Calculated properties

PbCuF6 [P-1] (+1.5% shear strain between [001] and [100]) was studied in HSEsol, where its computed bandgap energy equals 1.69 eV.
Within r²SCAN, MnCr2Co [P3m1] is found to have a DOS within ~0.2 eV of EF of 1.244 states/eV per atom and a Fermi velocity averaged over the Fermi surface of 2.428 10⁵ m/s.
L10 CuNi (-2.4% biaxial strain in the (001) plane) was studied in r²SCAN (remark: without LO-TO splitting), where its highest Γ-point phonon frequency equals 289 cm^-1.
YLaO3 [P3m1] (+1.5% biaxial strain in the (10-10) plane) was studied in r²SCAN, where its me* equals 1.03 m0.
Within PBEsol, GaIn2SbAs4 [I-4] is found to have a volume of 28.3 Å3/atom.
Within SCAN, TaGe [P63/mmc] is found to have a computed bandgap energy of 0.00 eV.
Within PBEsol, Al2LuLaO6 [I-42m] is found to have an average high-frequency dielectric constant of 4.444.
Within PET-OMat-S (machine-learned potential), BaSi2 [P6/mmm] is found to have a total energy with respect to the Pnma structure of 15.74 meV/atom.
Within LDA, GaIn4P5 [Cm] (-1.5% biaxial strain in the (010) plane) is found to have a maximum first-shell bond length around indium of 2.509 angstrom and an out-of-plane strain ε⊥ for the (010) orientation of 1.113 %.
As measured, YAlGe (Cmcm) has a volume of 20.31 Å³/atom (diffraction). YAlGe [Cmcm] was studied in SevenNet-l3i5 (machine-learned potential), where its volume equals 20.6 Å3/atom.
Within PBE+D3(BJ), SnHfS4 [C2/m] is found to have a volume of 22.3 Å3/atom.
Within PBE+U, Zn2CoSb2O8 [C2/c] is found to have a maximum local spin moment of 2.730 Bohr magnetons.
MgGeTi2O6 [R3] was studied in r²SCAN, where its volume equals 11.0 Å3/atom.
Within HSE06@PBE, a sheet of SnZnS2 (remark: doubtful) is found to have an EA of 4.09 eV.
ZrSSe [P3m1] was studied in PBE+D3(BJ), where its volume equals 22.9 Å3/atom.
LiKH2S2 [P-4m2] (at 12 GPa) was studied in PBE+D3(BJ), where its me* equals 0.30 m0.